Computed values

r2SCAN+U run on KNaCoO3 [C2/c, no. 15] finished: energy of formation = -1.42 eV/atom
r2SCAN+U run on Mn3VO6 [Ia-3, no. 206] finished: density = 4.89 g/cm³, states at Fermi level = 0.047 per eV per atom
r2SCAN+U run on Ba2MnCl6 [Fm-3m, no. 225] finished: largest atomic moment = 4.41 μB, magnetisation = 0.00 T, lead of parallel spins over the best other order = -2 meV per magnetic atom
r2SCAN run on AsSeI [P3m1, no. 156] finished: electronic permittivity by r2SCAN = 13.51
r2SCAN+rVV10 run on HgZnGeSe4 [I-4] finished: shear modulus = 19 GPa, Young's modulus = 51 GPa
G₀W₀@r2SCAN run on AlGe2O5(OH) [Pnma, no. 62] finished: computed excess of the least direct gap over the band gap by G0W0, before the exciton = 0.00 eV
r2SCAN+rVV10 run on RbCuMnTe2 [Cmme, no. 67] finished: volume = 28.0 Å³/atom
HSE06 run on AgScSe2 [R3m, no. 160] finished: computed band gap = 1.73 eV
r2SCAN+rVV10 run on Pb2GaCl7 [Pmn2_1, no. 31] finished: strongest infrared line = 116 cm⁻¹, strength of the strongest infrared line = 290 km/mol per formula unit, strength per volume of all the infrared lines = 7.12 km/mol per Å³, share of the strongest infrared line in the strength of all = 14 %, highest vibration at Γ, without the longitudinal shift = 384 cm⁻¹
r2SCAN+rVV10 run on K2AgNbS4 [Fddd, no. 70] finished: volume = 26.9 Å³/atom; vs observed: volume = 27.62 Å³/atom (diffraction)
r2SCAN+D3 run on orthorhombic vanadia [Pmmn, no. 59] finished: energy of formation = -2.45 eV/atom; vs observed: formation enthalpy = -1551 kJ/mol (powder, 298 K, standard enthalpy quoted from the CRC Handbook)
HSE06 run on YSb3F12 [Cm, no. 8] finished: computed least direct gap = 6.36 eV
r2SCAN+rVV10 run on LiAuSe [Fddd, no. 70] finished: shear modulus = 8 GPa, Young's modulus = 22 GPa
r2SCAN+rVV10 run on cesium nitrite [P3_121, no. 152] finished: shear modulus = 3 GPa, Young's modulus = 10 GPa
r2SCAN run on potassium carbodiimide [I4/mmm, no. 139] finished: density = 1.62 g/cm³, cohesive energy = 4.31 eV/atom
r2SCAN+U run on BaSr3Co4O12 [Pmm2] finished: volume = 12.3 Å³/atom